{"formula": "PbTaO₄", "sg": "C2, No. 5", "xc": "r²SCAN+rVV10", "calculated smallest valence-to-conduction band separation at the same k-point [eV]": 1.26}
{"formula": "Na2AgI4", "sg": "Cm", "xc": "r²SCAN+rVV10", "net spin moment [μB/atom]": 0.00}
{"formula": "2H-WSe2", "sg": "P63/mmc", "xc": "rev-vdW-DF2", "net spin moment [μB/atom]": 0.00}
{"formula": "KLuI4", "sg": "P2/c", "xc": "HSEsol", "net spin moment [μB/atom]": 0.00}
{"formula": "Tl₂BiInS₄", "sg": "C2/c, No. 15", "xc": "DFT-HSE06", "calculated E_g [eV]": 1.34}
{"formula": "S₂I₆O₇Cl₄", "sg": "P1, No. 1", "xc": "r²SCAN+D4", "formation energy per atom [eV per atom]": -0.61}
{"formula": "Lu₂AuO₂F₃", "sg": "R3̄m, No. 166", "xc": "DFT-HSE06", "calculated smallest valence-to-conduction band separation at the same k-point [eV]": 4.07}
{"formula": "Y2CoRuO6", "sg": "R3", "xc": "a learned potential, on a structure that the potential relaxed and DFT didn't", "volume after relaxation with a machine-learning interatomic potential instead of DFT [Å^3/atom]": 11.82, "MLFF formation energy E_form of the MLFF-optimised structure without DFT re-optimisation [eV per atom]": -2.515, "ΔE_MLIP vs. competing phases (MLIP-relaxed, not DFT-relaxed) [meV/atom]": 92}
{"formula": "MgAu₆Sb", "sg": "P4/mmm, No. 123", "xc": "DFT-r2SCAN", "volume per atom [Å^3/atom]": 18.4}
{"formula": "LaLu₃O₆", "sg": "R3̄, No. 148", "xc": "r²SCANh", "net spin moment [μB/atom]": 0.00}
{"formula": "VPt₃", "sg": "P6₃/mmc, No. 194", "case": "spin-restricted", "xc": "DFT-PBE", "calculated density [g cm⁻³]": 17.66, "cohesive energy of the solid [eV per atom]": 5.94, "total density of states (TDOS) at E_F [per eV per atom]": 1.37}
{"formula": "Mn₄CoNiPt₂", "sg": "P4/mmm, No. 123", "xc": "DFT-r2SCAN", "volume per atom [Å^3/atom]": 13.7}
{"formula": "UAsS", "sg": "P4/nmm, No. 129", "case": "pH: 7", "xc": "a Pourbaix diagram (r²SCAN, with tabulated energies of ions and oxides)", "Pourbaix decomposition energy at pH 7 and 0 V [eV per atom]": 0.72, "fraction of atoms, not counting oxygen and hydrogen, that pass into solution or the gas phase at pH 7 and a potential of 0 V [%]": 33, "volume ratio of oxygen-containing solid products to the parent phase at pH 7 and 0 V": 0.6}
{"formula": "strontium magnesium fluoride", "sg": "Cmc2₁, No. 36", "xc": "PBE0", "net spin moment [μB/atom]": 0.00}
{"formula": "CuReO4", "sg": "P2/c", "xc": "DFT-r2SCAN", "volume per atom [Å^3/atom]": 10.9}
{"formula": "Cs₂CoMn₂S₄", "sg": "C222, No. 21", "xc": "DFT-r2SCAN", "volume per atom [Å^3/atom]": 25.4}
{"formula": "Na₂FeGeS₄", "sg": "I4̄2m, No. 121", "xc": "DFT-r2SCAN", "formation energy per atom [eV per atom]": -0.83}
{"formula": "LiMnNiGe", "sg": "F-43m", "xc": "DFT-r2SCAN", "formation energy per atom [eV per atom]": -0.35}
{"formula": "NiPtZn₂", "sg": "P4/mmm, No. 123", "xc": "DFT-r2SCAN", "formation energy per atom [eV per atom]": -0.42}
{"formula": "Mn₂IBrCl₂", "sg": "R3m, No. 160", "xc": "r²SCAN+U+rVV10", "maximum atomic magnetic moment μ_max [μ_B]": 4.53, "saturation magnetisation μ_0M_s [T]": 0.00, "energy gain of the FM state over the most stable alternative spin configuration [meV per magnetic atom]": -1}
{"formula": "MnFe2O2F4", "sg": "Pnnm", "xc": "r²SCAN+U+rVV10", "volume per atom [Å^3/atom]": 11.5}
{"formula": "antimony trioxide", "sg": "P2₁/c, No. 14", "xc": "DFT-HSE06", "calculated E_g [eV]": 4.05, "measured": "Sb2O3 (Fd-3m): optical gap = 4.0 eV (roughly, for indirect transitions, at an unstated temperature, by optical measurements)"}
{"formula": "Ta₁₆PdSe₂", "sg": "I4/mmm, No. 139", "case": "spin-restricted", "xc": "r²SCAN+rVV10", "volume per atom [Å^3/atom]": 18.0}
{"formula": "RhIr₃S₆", "sg": "R3, No. 146", "case": "compare: mixture", "xc": "DFT (LDA)", "calculated LDA band gap [eV]": 0.89}